| Crystal | Symmetry | Case | Method | Remark | Result | experiment |
|---|---|---|---|---|---|---|
| dissociative electron capture by CF3CF2CH3 in the gas phase giving C2F5 + CH3⁻ | - | parent molecule: 1,1,1,2,2-pentafluoropropane | ωB97M-V//ωB97X-D3(BJ) | not checked against measurements | thermochemical threshold energy at 0 K 4.22 eV | - |
| isolated Fe⁰–Pb⁰ atom pair | - | lowest electronic state found, classical scattering by the repulsive part of the potential, by centre-of-mass energy | scalar-relativistic MP2 | not checked against measurements; less sure, as one determinant describes the pair poorly | momentum-transfer cross section (at 100 eV) 4.80 Å²; momentum-transfer cross section (at 300 eV) 3.02 Å² | - |
| aqueous Si-H hydrolysis of the SiGe model cluster Si(GeH3)(OH)2-H by H2O | - | 3 further explicit waters, in pure water, associative path | ωB97M-V/SMD//B3LYP-D4 | this method missed its lab check; in ωB97M-V/SMD it lies below a neighboring minimum, so is no barrier from that side | Gibbs energy of the first transition state relative to the separated reactants (Si-O forms and 2 H transfers, 25 °C) 84.6 kJ/mol | - |
| acidic hydrolysis of Si(OCH2CH3)3-OCH2CH3 at the Si-O bond by H3O⁺ in aqueous solution | - | 3 further explicit waters, etchant at 1 mol/L, associative path | PBE0-D3(BJ)/SMD//B3LYP-D4 | this method missed its lab check; the change with temperature is unreliable; probably too high, as the hydronium must stay beside the bond | log10 of the Eyring rate per bond in s⁻¹ (80 °C, 1 mol/L of etchant) -1.5; log10 of the Eyring rate per bond in s⁻¹ (160 °C, 1 mol/L of etchant) -0.7 | - |
| Al adatom on Al/Ti-terminated D022 Al3Ti(112) | - | ideal cut | PBEsol | not checked against measurements; this ideal face wouldn't be stable in equilibrium | effective formation energy (against the bulk, stoichiometric crystal at 300 °C) 0.62 eV | - |
| monoclinic HfO2 | - | boron on the hafnium site (B_Hf), charge -1, C1 symmetry, local vibrational mode: the highest of 3 | HSE06 at r2SCAN's lattice | its lab check passed, but had no case like this | harmonic wavenumber 1312 cm-1 | - |
| hydroxylated α-cristobalite SiO2(101) (single silanols, 4.9 OH/nm²) | - | surface O atom (bonded to Si, and to O of the adsorbate; 2.3 Å below the adsorbate-free surface's top heavy atom) beside adsorbed atomic O, coverage 0.61 per nm² | PBEsol ΔSCF on r2SCAN+rVV10 geometries | its lab check passed, but had no case like this; at best metastable, as a reacted form is lower; a bond of the surface opens; less sure, as electrons probably drifted into a level that the hole pulls down | core-level O 1s binding energy (from the vacuum level of the adsorbate-free surface, calibrated to one measured line) 539.01 eV; core-level O 1s binding-energy shift (relative to the substrate's own line) 1.07 eV | - |
| gaseous RuOCl2 | - | name: dichlorooxoruthenium | ωB97X-D3(BJ) | a ground state's spin is unsure | zero-point energy 0.149 eV | - |
| rock salt AlN with Dy on 4.17% of the cation sites | - | stress-free, one quasi-random Al46Dy2N48 cell | r2SCAN+rVV10 | - | mean Bader charge of Al 2.54 e; mean Bader charge of Dy 1.88 e; mean Bader charge of N -2.51 e | - |
| amorphous 1:1:4 indium-gallium-zinc oxide | - | O atom (bonded to 4 Zn; 3.17 Å from the defect) at an O vacancy holding two H (charge +2; as one H on metal and a hydroxyl; the missing O was bonded to 1 Ga and 2 Zn; nearest metals Ga at 1.8 Å, Zn at 1.9 Å, Zn at 2.9 Å, Ga at 3.3 Å and Zn at 3.4 Å) | LAK on r2SCAN geometries | such values missed their lab check; a learned potential made the glass | quadrupole coupling C_Q of ¹⁷O -1.99 MHz | - |
| YNiSn | Pnma | axes b < a < c | r2SCAN | - | lattice constant a 7.149 Å; lattice constant b 4.449 Å; lattice constant c 7.641 Å | a = 7.135, b = 4.448, c = 7.675 Å (diffraction, on the paper's own axes) |
| TiCl4 on clean RuAl(110) | - | coverage 1.00 per nm², intact | r2SCAN+rVV10 | partly dissociated, with a bond stretched by over 18%; at best metastable, as a reacted form is lower in r2SCAN+rVV10 | deformation energy of the surface 0.30 eV; deformation energy of the adsorbate 4.06 eV; interaction energy of the deformed adsorbate and surface -7.42 eV; nonlocal dispersion term of the adsorption energy -0.70 eV; zero-point energy change on adsorption -0.01 eV; highest harmonic wavenumber of the adsorbate 353 cm-1 | - |